First-principles data

According to MACE-MPA-0 (machine-learned potential), SrAl2NbO6 (space group P-3m1, No. 164) has a volume of 12.1 Å³ per atom. According to DFT (PBE), rock-salt PbSe (space group Fm-3m) has a computed band gap of 0.43 eV. In the lab, it shows a band gap of 0.28 eV (300 K, direct). According to GW (G0W0@PBE), ordered CuIn0.5Al0.5O2 (space group P2/m, No. 10) has a computed band gap of 2.27 eV. At the optB88-vdW level, TiSiC2 (space group P6_3mc, No. 186) shows a computed smallest direct gap of 1.089 eV. At the DFT (PBE) level, Ga3As2Sb (space group Cm) (+0.8% uniaxial strain along [001]) shows a lattice constant a of 21.75 Å, a lattice constant b of 4.182 Å, a lattice constant c of 7.309 Å, a density of 5.104 g/cm³, a mean distance to the nearest neighbour of 2.530 Å and a shortest distance from Ga to its first shell of neighbours of 2.477 Å. According to r2SCAN meta-GGA, Cs4MnSn2O7 (space group P-1, No. 2) has a net magnetic moment of 0.36 μB per atom. At the PBE+U level, CaCr3Mn4O12 (space group Im-3, No. 204) shows a net magnetic moment of 1.20 μB per atom. At the DFT (PBE) level, Co4Al3Fe (space group P4/mmm) shows a volume of 11.7 Å³ per atom. At the DFT (PBE) level, ordered Ta0.5Nb0.5C (space group Cm, No. 8) (uniaxial [100] strain of -1.5%) shows a lattice constant a of 10.35 Å, a lattice constant b of 3.188 Å, a lattice constant c of 8.938 Å, a density of 11.07 g/cm³, a mean distance to the nearest neighbour of 2.225 Å and a shortest distance from C to its first shell of neighbours of 2.219 Å. According to r2SCAN meta-GGA, Li13Al5 (space group P-3m1, No. 164) has a formation energy of -0.11 eV per atom. According to DFT (PBEsol), neodymium orthoferrite (space group Pm-3m, No. 221) (remark: not the ground state) has a volume of 10.7 Å³ per atom. As measured, NdFeO3 (Pnma) has a volume of 11.82 Å³/atom (293 K, diffraction). At the r2SCAN meta-GGA level, Ga3Al3As2Sb4 (space group Cm, No. 8) (ε_biax = -1.6% in the (100) plane) shows a computed smallest direct gap of 0.603 eV. At the DFT (PBEsol) level, SnCSi2O8 (space group C2, No. 5) (under biaxial strain of -2.25% in the (001) plane, other dimensions fixed) shows a hole mass (harmonic mean over directions) of 3.265 m_e. According to r2SCAN meta-GGA, AuReO4 (space group I4_1/a, No. 88) (remark: doubtful: it relaxed to a cell whose proportions differ from the given one's by over 8%) has an elastic constant C44 of -12.33 GPa. According to DFT (PBEsol), NbMoN2 (space group P-3m1, No. 164) (ε_biax = +2% in the (0001) plane) has a volume of 10.4 Å³ per atom. According to DFT-LDA, PdNi (space group P-6m2) has a density of states within about 0.2 eV of the Fermi level of 2.055 states/eV per atom, a mean Fermi velocity of 1.932 10⁵ m/s, a spin polarisation near the Fermi level of -80.92 % and a largest spin moment on one atom of 0.821 μB. At the DFT (PBEsol) level, BaCaZr2O6 (space group I-42m) shows a hole mass (harmonic mean over directions) of 1.276 m_e. At the DFT (PBE) level, Zn2InGaO5 (space group P6_3/mmc, No. 194) (under biaxial strain of +4.5% in the (0001) plane, other dimensions fixed) shows a mean electron effective mass of 0.15 electron masses. Experimentally, unstrained Zn2InGaO5 (P63/mmc) has an electron mass of 0.2 m_e (Seebeck coefficient against carrier density). At the GFN1-xTB (tight binding) level, Ga3ScO6 (space group Cm) (-1.2% biaxial strain in the (001) plane) shows an energy relative to the unstrained cell of 2.335 meV/atom and a mean in-plane stress, positive in tension of -2.932 GPa. According to DFT (PBEsol), half-Heusler ScPdSb has a shear modulus (Hill average) of 50.99 GPa, a Young's modulus (Hill average) of 132.7 GPa, an elastic constant C11 of 164.3 GPa, an elastic constant C12 of 84.88 GPa and an elastic constant C44 of 60.27 GPa. At the DFT (PBE) level, nickel trialuminide (space group R-3m, No. 166) shows a density of states within about 0.2 eV of the Fermi level of 0.310 states/eV per atom and a mean Fermi velocity of 6.887 10⁵ m/s. At the DFT (PBEsol) level, Au3NbS2Te2 (space group Cmm2, No. 35) shows a density of 8.283 g/cm³, a mean distance to the nearest neighbour of 2.452 Å, a lattice constant b of 8.713 Å and a lattice constant c of 5.890 Å. According to r2SCAN meta-GGA, L21 TaFe2Al (remark: without LO-TO splitting) has a highest zone-center phonon frequency of 349 cm⁻¹. At the PBE+D3(BJ) level, wurtzite magnesium telluride shows a hole mass (harmonic mean over directions) of 0.464 m_e. At the SevenNet-l3i5 (machine-learned potential) level, EuSiSb2 (space group P3m1) (remark: doubtful: it relaxed to a cell whose proportions differ from the given one's by over 8%) shows a lowest optical phonon at the zone centre (negative if imaginary) of 28.24 cm⁻¹. At the PET-OMat-S (machine-learned potential) level, K2WBr3I3 (space group R3m) shows a formation energy of -0.98 eV per atom. According to DFT (PBEsol), VW (space group I41/amd) (-4.5% biaxial strain in the (001) plane) has a strain normal to the (001) plane of 4.617 %. At the PET-OMat-S (machine-learned potential) level, RuAl2 (space group I4/mmm, No. 139) shows a shear modulus (Hill average) of 107.6 GPa, a Young's modulus (Hill average) of 265.9 GPa, an elastic constant C11 of 277.4 GPa, an elastic constant C12 of 117.2 GPa, an elastic constant C13 of 116.9 GPa and an elastic constant C33 of 250.3 GPa. At the revPBE level, CoPt3GeSi3 (space group Pm) (+0.75% uniaxial strain along [100]) shows a density of states within about 0.2 eV of the Fermi level of 0.300 states/eV per atom. According to DFT (PBEsol), InAlO3 (space group R32, No. 155) (remark: doubtful) has a hole mass (harmonic mean over directions) of 1.692 m_e. According to DFT (PBEsol), ScTaP2 (space group P-3m1, No. 164) (ε_biax = +2% in the (0001) plane) has a lattice constant a of 3.677 Å, a lattice constant c of 11.86 Å, a density of 6.886 g/cm³, a mean distance to the nearest neighbour of 2.548 Å, a shortest distance from Sc to its first shell of neighbours of 2.580 Å and a longest distance from Sc to its first shell of neighbours of 2.698 Å. According to DFT (PBE), ordered Sr0.5Ca0.5HfO3 (space group P4/mmm, No. 123) has a computed band gap of 3.71 eV.